Simulation summary

Q: What does PBEsol+DMFT give for the point defect Fe_Pt in PtIn6 in P4/mmm (1/4 substitution)?
A: The largest local d moment surviving at long times in the paramagnet is 1.886 Bohr magnetons and the max. instantaneous d moment is 2.333 Bohr magnetons.

Q: What does BEEF-vdW give for MgYAg in P-62m?
A: The volume is 24 Å³ per atom.
Experimentally, it has a volume of 23.37 Å³/atom (diffraction).

Q: What does GGA-PBEsol give for the point defect V_Zn (q = 0) in SrAg2Zn in R3m (32-atom host supercell, chemical potentials taken from the elemental phases) (remark: doubtful)?
A: The defect formation enthalpy ΔHf is 0.8 eV.

Task: estimate the r²SCAN result for the HgPb2Br4 (001) surface in C2/m (film thickness 14.4 Å).
Answer: electron affinity 4.1 eV

Task: estimate the LDA result for the Co4Ga3Al (110) surface in P4/mmm (film thickness 6.0 Å).
Answer: computed electronic band gap 0.0 eV

Task: estimate the MACE-MPA-0 (machine-learned potential) result for Mn2Bi3 in R-3c.
Answer: arithmetic mean of the Voigt and Reuss shear moduli 21.72 GPa, polycrystalline Young's modulus (Hill) 57.02 GPa, C11 68.77 GPa, C12 31.41 GPa, C13 45.21 GPa and C33 85.54 GPa

Q: What does r²SCAN give for the point defect In_Y (site 3 of 3) in Y5ScN6 in C2/m (1/15 substitution)?
A: The computed largest energy gap near the Fermi level is 0.741 eV and the computed gap between the highest occupied and lowest unoccupied levels is 0.741 eV.

Q: What does N12 give for a slab model of the (100) surface of Hf4Se (approximately 8 Å thick)?
A: The DOS within ~0.2 eV of EF is 1.215 states/eV per atom.

Task: estimate the r2SCAN+rVV10 result for the point defect V_Ta (q = 0) in TaCoAl5 in P4/mmm (28 atoms/cell).
Answer: DOS within ~0.4 eV of EF 0.359 states/eV per atom

Task: estimate the HSE result for a slab model of the (110) surface of Co2ZnSi (around 11 Å in thickness, indices relative to the ordered structure's axes, outermost Co exchanged for Ni).
Answer: net spin moment 0.3 Bohr magnetons per atom

Task: estimate the AM05 result for the point defect Au_Sc (site 1 of 2) in scandium(III) sulfide in Fddd (1/16 substitution).
Answer: computed largest energy gap near the Fermi level 0.855 eV and computed gap between the highest occupied and lowest unoccupied levels 0.855 eV
Experimentally, undoped Sc2S3 (Fddd) has a band gap of 2.78 eV.

Q: What does r2SCAN+D3(BJ) give for the point defect V_Pd (q = 0) in Rb2PdSSe in Imm2 (35 atoms/cell)?
A: The largest atomic spin magnetic moment is 0.324 Bohr magnetons.

Task: estimate the HSE result for the point defect Si_C in rubidium carbodiimide in C2/m (1/7 substitution).
Answer: lattice parameter a 6.110 Å, lattice constant b 6.051 Å, cell length c 6.236 Å, mean dopant-site bond length (CN = 2) 1.592 Å and relative change in mean atomic volume 2.922 %

Q: What does GGA-PBEsol give for Pt2CuGa in I4/mmm?
A: The C13 is 190.4 GPa, the C33 is 266.9 GPa, the C44 is 84.50 GPa, the isotropic Poisson ratio (VRH) is 0.356, the polycrystalline P-wave velocity is 4.470 km/s and the transverse wave speed cT in a polycrystalline solid is 2.115 km/s.

Q: What does SevenNet-l3i5 (machine-learned potential) give for the point defect Sb_Se in Cu2CdSiSe4 in I-42m (1/16 substitution)?
A: The substitution energy is 1.3 eV.

Task: estimate the GGA-PBEsol result for vanadium at the Os position in Rb2OsF2Br4 in C2/m (1/4 substitution).
Answer: substitution energy -4.3 eV

Q: What does r²SCAN give for a neutral Y vacancy in Y2IrGa in P4/mmm (32-atom cell)?
A: The DOS within ~0.4 eV of EF is 0.534 states/eV per atom.

Task: estimate the WC result for Sr2Ir2GaGe in P4mm.
Answer: DOS within ~0.4 eV of EF 0.490 states/eV per atom

Task: estimate the LDA result for the MgCd3S3Se (11-20) surface in P3m1 (film thickness 6.2 Å) (remark: doubtful: it includes the strain energy of another functional's geometry).
Answer: surface energy per unit area 0.5 J/m²

Task: estimate the HSE result for the point defect V_Pd (q = 0) (site 4 of 7) in Pd13In3 in Amm2 (32 atoms/cell).
Answer: DOS within ~0.4 eV of EF 0.477 states/eV per atom

Q: What does GGA-PBEsol give for the point defect As_Si (site 2 of 2) in Pt4Ni2GeSi2 in Pm (1/8 substitution)?
A: The substitution energy is 1.7 eV.

Task: estimate the r2SCAN+D3(BJ) result for rubidium hydrosulfide in R3m.
Answer: heat of formation -1.0 eV/atom
When RbHS (R-3m) is measured, the formation enthalpy is -62.4 kcal/mol (298 K).

Q: What does LDA give for the point defect N_O (next to 2 Ge) in YAlGeO5 in Pbam (1/20 substitution)?
A: The cell spin magnetic moment is 1.002 Bohr magnetons and the largest atomic spin magnetic moment is 0.411 Bohr magnetons.

Task: estimate the SCAN+rVV10 result for As substituting for N in rock-salt HfN in Fm-3m (1 in 27).
Answer: DOS within ~0.4 eV of EF 0.291 states/eV per atom